Computed values

- GeSi₃O₈ (Immm), -1.5% uniaxial strain along [010]: rigid-ion Morse (force field) volume 8.6 Å³/atom
- WMoP₂Br₂ (P6̄m2): PBE+D3(BJ) volume 18.0 Å³/atom
- Ru₂TaTi (P4/mmm): DFT-r2SCAN volume 15.1 Å³/atom
- Pb₂ZrTiO₆ (PZT 50/50) (Pmm2): DFT-PBEsol volume 13.6 Å³/atom
- GeSc2Te4 (I-4m2): DFT-PBEsol volume 27.9 Å³/atom
- LaAlGe (I41md): DFT (LDA) volume 22.3 Å³/atom [experiment: volume = 23.23 Å³/atom (diffraction)]
- VO₂ (vanadium dioxide) (Pmc2₁), +1.5% biaxial strain in the (001) plane: PET-OMat-S (machine-learned potential) (remark: not the ground state) volume 11.4 Å³/atom [experiment: unstrained VO2 (P21/c): volume = 9.84 Å³/atom (diffraction)]
- LaY (P-6m2), +1.2% biaxial strain in the (0001) plane: SCAN volume 35.8 Å³/atom